According to PET-OMAD-S (machine-learned potential), TiTa2Si6 (#21) (remark: without LO-TO splitting) has a highest phonon wavenumber at q = 0 (without LO–TO splitting) of 397 cm-1.
According to DFT (PBEsol), Ge3C (#160) (remark: without LO-TO splitting) has a highest phonon wavenumber at q = 0 (without LO–TO splitting) of 624 cm-1.
At the EAM (force field) level, CoCu (#12) (remark: without LO-TO splitting) shows a highest phonon wavenumber at q = 0 (without LO–TO splitting) of 298 cm-1.
According to PET-OMat-S+D3(BJ) (machine-learned potential), Hf2Se3S (Cm) (remark: without LO-TO splitting) has a highest phonon wavenumber at q = 0 (without LO–TO splitting) of 292 cm-1.
According to SevenNet-0 (machine-learned potential), KAgIn2Se2 (P-3m1) (remark: without LO-TO splitting) has a highest phonon wavenumber at q = 0 (without LO–TO splitting) of 165 cm-1.
According to PET-OMat-S+D3(BJ) (machine-learned potential), Ga4AlSb5 (R3m) (remark: without LO-TO splitting) has a highest phonon wavenumber at q = 0 (without LO–TO splitting) of 328 cm-1.
At the DFT (PBE) level, CuZnS2 (#156) (remark: without LO-TO splitting) shows a highest phonon wavenumber at q = 0 (without LO–TO splitting) of 317 cm-1.
At the MACE-MPA-0 (machine-learned potential) level, MgInAlO4 (#160) (remark: without LO-TO splitting) shows a highest phonon wavenumber at q = 0 (without LO–TO splitting) of 670 cm-1.
At the DFT (PBEsol) level, TiMoAl4 (#12) (remark: without LO-TO splitting) shows a highest phonon wavenumber at q = 0 (without LO–TO splitting) of 429 cm-1.
At the DFT (PBE) level, Ga5As4Sb (#160) (remark: without LO-TO splitting) shows a highest phonon wavenumber at q = 0 (without LO–TO splitting) of 257 cm-1.
According to PET-MAD-S 1.6 (machine-learned potential), Al5PAs4 (#8) (remark: without LO-TO splitting) has a highest phonon wavenumber at q = 0 (without LO–TO splitting) of 415 cm-1.
According to DFT (PBEsol), AgInBi (#44) (remark: without LO-TO splitting) has a highest phonon wavenumber at q = 0 (without LO–TO splitting) of 102 cm-1.
According to DFT (PBE), TaW3 (#166) (remark: without LO-TO splitting) has a highest phonon wavenumber at q = 0 (without LO–TO splitting) of 210 cm-1.
According to PET-OMat-S+D3(BJ) (machine-learned potential), InAlS3 (#8) (remark: without LO-TO splitting) has a highest phonon wavenumber at q = 0 (without LO–TO splitting) of 408 cm-1.
At the DFT (PBE) level, HfTiS4 (#7) (remark: without LO-TO splitting) shows a highest phonon wavenumber at q = 0 (without LO–TO splitting) of 394 cm-1.
At the PET-OMAD-S (machine-learned potential) level, WGeSi (#107) (remark: without LO-TO splitting) shows a highest phonon wavenumber at q = 0 (without LO–TO splitting) of 357 cm-1.
According to DFT (PBE), AgCuAl2O4 (#187) (remark: without LO-TO splitting) has a highest phonon wavenumber at q = 0 (without LO–TO splitting) of 788 cm-1.
According to PET-MAD-S 1.6 (machine-learned potential), HfZrCN (#156) (remark: without LO-TO splitting) has a highest phonon wavenumber at q = 0 (without LO–TO splitting) of 688 cm-1.
At the DFT (PBEsol) level, SnGeSi4 (#44) (remark: without LO-TO splitting) shows a highest phonon wavenumber at q = 0 (without LO–TO splitting) of 489 cm-1.
According to SevenNet-l3i5+D3(BJ) (machine-learned potential), SnGeBi4Te8 (#8) (remark: without LO-TO splitting) has a highest phonon wavenumber at q = 0 (without LO–TO splitting) of 161 cm-1.
According to SevenNet-0 (machine-learned potential), HfZr3 (P-6m2) (remark: without LO-TO splitting) has a highest phonon wavenumber at q = 0 (without LO–TO splitting) of 101 cm-1.
According to MACE-MPA-0 (machine-learned potential), Ru2PSb (#31) (remark: without LO-TO splitting) has a highest phonon wavenumber at q = 0 (without LO–TO splitting) of 328 cm-1.
According to MACE-MPA-0 (machine-learned potential), HfCoNiSi2 (#12) (remark: without LO-TO splitting) has a highest phonon wavenumber at q = 0 (without LO–TO splitting) of 480 cm-1.
At the DFT (PBE) level, Be3ZnO4 (#38) (remark: without LO-TO splitting) shows a highest phonon wavenumber at q = 0 (without LO–TO splitting) of 885 cm-1.
At the PBE+D3(BJ) level, AuCuO4F2 (#5) (remark: without LO-TO splitting) shows a highest phonon wavenumber at q = 0 (without LO–TO splitting) of 1141 cm-1.
At the DFT (PBE) level, CdMnTe2 (#31) (remark: not the ground state; without LO-TO splitting) shows a highest phonon wavenumber at q = 0 (without LO–TO splitting) of 183 cm-1.
According to MEAM (force field), Cr3Fe4 (#12) (remark: without LO-TO splitting) has a highest phonon wavenumber at q = 0 (without LO–TO splitting) of 293 cm-1.
According to DFT (PBE), CdHg4Te5 (I-4m2) (remark: without LO-TO splitting) has a highest phonon wavenumber at q = 0 (without LO–TO splitting) of 137 cm-1. In the lab, Hg0.8Cd0.2Te (alloy, F-43m) shows a highest zone-centre phonon of 152 cm⁻¹ (film, 300 K, far-infrared reflectivity).
At the DFT (PBE) level, TiTaRuCo (P4mm) (remark: without LO-TO splitting) shows a highest phonon wavenumber at q = 0 (without LO–TO splitting) of 289 cm-1.
At the MACE-MPA-0 (machine-learned potential) level, TiIrO4 (#65) (remark: without LO-TO splitting) shows a highest phonon wavenumber at q = 0 (without LO–TO splitting) of 664 cm-1.
At the PET-MAD-S 1.6 (machine-learned potential) level, YScN2 (#12) (remark: without LO-TO splitting) shows a highest phonon wavenumber at q = 0 (without LO–TO splitting) of 614 cm-1.
At the DFT (PBE) level, HfTiN (#65) (remark: without LO-TO splitting) shows a highest phonon wavenumber at q = 0 (without LO–TO splitting) of 587 cm-1.